Calculated properties

## AlRh2Ti (P4/mmm)
LDA results
minimum optical phonon frequency ω_min at the Γ point (imaginary modes negative): 114.4 cm^-1

## GaIn2P3 (P3m1), +0.75% [0001] uniaxial strain
HSE06@PBE results
computed smallest direct gap: 1.297 eV

## titanium dioxide-II, -0.8% [001] uniaxial strain
LAK results
average volume per atom: 10 Å3/atom
lab value: unstrained TiO2 (P42/mnm): volume = 10.41 Å³/atom (diffraction)

## Al2B3N4P (Imm2)
r2SCAN results
remark: doubtful
hole conductivity effective mass (directional harmonic mean): 0.413 m_0

## AlGa2ScO6 (P-6m2)
r2SCAN results
average volume per atom: 11 Å3/atom

## AlMgSi (P4/nmm)
SevenNet-l3i5 (machine-learned potential) results
bulk elastic modulus: 59 GPa

## Bi3Zr2Sr2Cl3 (Amm2)
TPSS results
electronic density of states near the Fermi level (within about 0.2 eV): 0.288 states/eV per atom

## Mg4IBr7 (Cm)
PET-OMAD-S (machine-learned potential) results
minimum optical phonon frequency ω_min at the Γ point (imaginary modes negative): 43.57 cm^-1

## gallium selenide, sheet, both in-plane lattice constants changed by +2.4%
HSE06@PBE results
electron affinity χ: 3.8 eV

## PbZrSr2O6 (P4/mmm)
PBE results
average volume per atom: 15 Å3/atom

## A15 V3Ga (Pm-3n), +5.4% shear strain between [001] and [110]
RPBE results
net magnetic moment μ: 0.0 μ_B/atom

## Sn5S8Se2 (P-3m1), P-3m1 order with 20% unlike pairs
LDA results
average volume per atom: 22 Å3/atom

## Al3Cu2 (Immm)
PW91 results
electronic density of states near the Fermi level (within about 0.2 eV): 0.348 states/eV per atom

## wurtzite AlSb (P63mc)
LDA results
unit-cell edge length a: 4.321 Å
c lattice constant: 7.116 Å
crystallographic density Dx: 4.293 g/cc
mean nearest-neighbour distance: 2.651 Å
minimum first-shell coordination distance d_min of Sb: 2.651 Å
d_max from Sb to its first coordination shell: 2.661 Å
lab value: AlSb (F-43m): density = 4.2176 g/cm³ (289 K, specific gravity 16/4 C)

## FeAl3Co4 (P4/mmm), +1% (100) biaxial strain
PBE results
average volume per atom: 12 Å3/atom

## cubic lead titanate
PBE results
hole conductivity effective mass (directional harmonic mean): 0.450 m_0

## BiInAu10 (C2), -1% (100) biaxial strain
PBEsol results
unit-cell edge length a: 10.22 Å
b-axis length: 4.982 Å
c lattice constant: 9.015 Å
crystallographic density Dx: 17.40 g/cc
mean nearest-neighbour distance: 2.863 Å
minimum first-shell coordination distance d_min of In: 2.866 Å

## Sb2S3 (C2/m)
PBE0@PBE results
computed smallest direct gap: 2.191 eV
lab value: Sb2S3 (Pnma): smallest direct gap = 1.72 eV (single crystal, optical absorption)

## Ta2Ni2MgO8 (C2/c)
PBE+U results
net magnetic moment μ: 0.3 μ_B/atom

## Ni2GeSi (Pmm2)
SCAN results
electronic density of states near the Fermi level (within about 0.2 eV): 0.290 states/eV per atom
average band velocity magnitude at EF: 6.188 10⁵ m/s

## Fe7Nb6 μ phase, +2% (0001) biaxial strain
PBEsol results
electronic density of states near the Fermi level (within about 0.4 eV): 1.188 states/eV per atom
spin polarization around the Fermi energy: -7.39 %
highest spin moment of any atom: 1.835 μ_B

## Co7Si4 (P-6m2)
WC results
computed VBM–CBM gap: 0.0 eV

## cubic perovskite barium zirconate
PBE results
minimum optical phonon frequency ω_min at the Γ point (imaginary modes negative): 95.49 cm^-1

## AlAuTe2 (R-3m), in the AgAlTe2 lattice
PBE results
electronic density of states near the Fermi level (within about 0.2 eV): 0.481 states/eV per atom
average band velocity magnitude at EF: 6.854 10⁵ m/s